Simulation summary

TeSe4 (Cc) / r²SCAN and r²SCAN+rVV10 (remark: signs depend on the cell's orientation) / Pockels coefficient r33: 23.1 pm/V / Pockels coefficient r53: -14.9 pm/V / Pockels coefficient r11: -14.2 pm/V / Pockels coefficient r31: -13.8 pm/V / Pockels coefficient r62: -8.43 pm/V / Pockels coefficient r13: -6.81 pm/V
BaBeSiO4 (Cm), holes / HSE06 + SOC / absolute Seebeck coefficient S(T = 900 K) at doping level N = 1e+18 cm⁻³: 803 μV K⁻¹ / absolute Seebeck coefficient S(T = 900 K) at doping level N = 1e+19 cm⁻³: 604 μV K⁻¹ / absolute Seebeck coefficient S(T = 900 K) at doping level N = 1e+20 cm⁻³: 406 μV K⁻¹ / absolute Seebeck coefficient S(T = 900 K) at doping level N = 1e+21 cm⁻³: 211 μV K⁻¹
CuGaSe2 (P3m1), positive charge carriers (holes) / r²SCAN + SOC (remark: The undoped crystal's own electrons and holes change the coefficient by 10 μV/K or more up to 10²⁰ per cm³ at 300 K, up to 10²¹ at 600 K and up to 10²¹ at 900 K, and the second set's often at heavier doping and lower temperature too. Those values, of which some even have their sign reversed, hang on the overlap, and on giving electrons and holes the same relaxation time. r2SCAN can close a real gap. HSE06 gives these bands no gap) / absolute Seebeck coefficient S(T = 600 K) at doping level N = 1e+18 cm⁻³: -22 μV K⁻¹ / absolute Seebeck coefficient S(T = 600 K) at doping level N = 1e+19 cm⁻³: -21 μV K⁻¹ / absolute Seebeck coefficient S(T = 600 K) at doping level N = 1e+20 cm⁻³: -11 μV K⁻¹ / absolute Seebeck coefficient S(T = 600 K) at doping level N = 1e+21 cm⁻³: 61 μV K⁻¹
CaMgIn4S8 (R3m) / HSE06 + SOC / number density of carriers of each sign without doping at 900 K: 5.1e+15 per cm³
ordered Sc0.25Ga0.75N (Cm) / r²SCAN / temperature coefficient of the valence band edge at 300 K (fixed lattice): 0.24 meV/K / fixed-lattice zero-point renormalisation of the valence band edge: 138 meV / VBM renormalization at 300 K without thermal expansion: 183 meV
EuGa2Al2 (I4/mmm) / PBEsol / electron-phonon resistivity at 300 K: 20.0 μΩ-cm
PtGeSe (Pca21) / r²SCAN / V/N: 18.6 A^3/atom; vs lab value: volume 18.24 Å³/atom (diffraction)
stannite Cu2ZnGeSe4 (I-42m) / r²SCAN / average on-site IFC (Cu): 70 N/m / average on-site IFC (Zn): 87 N/m / average on-site IFC (Ge): 182 N/m / average on-site IFC (Se): 138 N/m
GaAs, at 600 K / r²SCAN / frequency at which the normalised accumulated lattice thermal conductivity reaches 50%: 62 1/cm / frequency at which the normalised accumulated lattice thermal conductivity reaches 90%: 136 1/cm
Al2Ge2O7 (P2_1/c), conduction electrons / r²SCAN + SOC / absolute Seebeck coefficient S(T = 600 K) at doping level N = 1e+18 cm⁻³: -465 μV K⁻¹ / absolute Seebeck coefficient S(T = 600 K) at doping level N = 1e+19 cm⁻³: -270 μV K⁻¹ / absolute Seebeck coefficient S(T = 600 K) at doping level N = 1e+20 cm⁻³: -104 μV K⁻¹
KCr(SO4)2 (P-3) / r²SCAN+U / average on-site IFC (K): 26 N/m / average on-site IFC (Cr): 373 N/m / average on-site IFC (S): 1227 N/m / average on-site IFC (O): 377 N/m
SrMgSF2 (P4mm) / r²SCAN / low-frequency dielectric constant: 7.5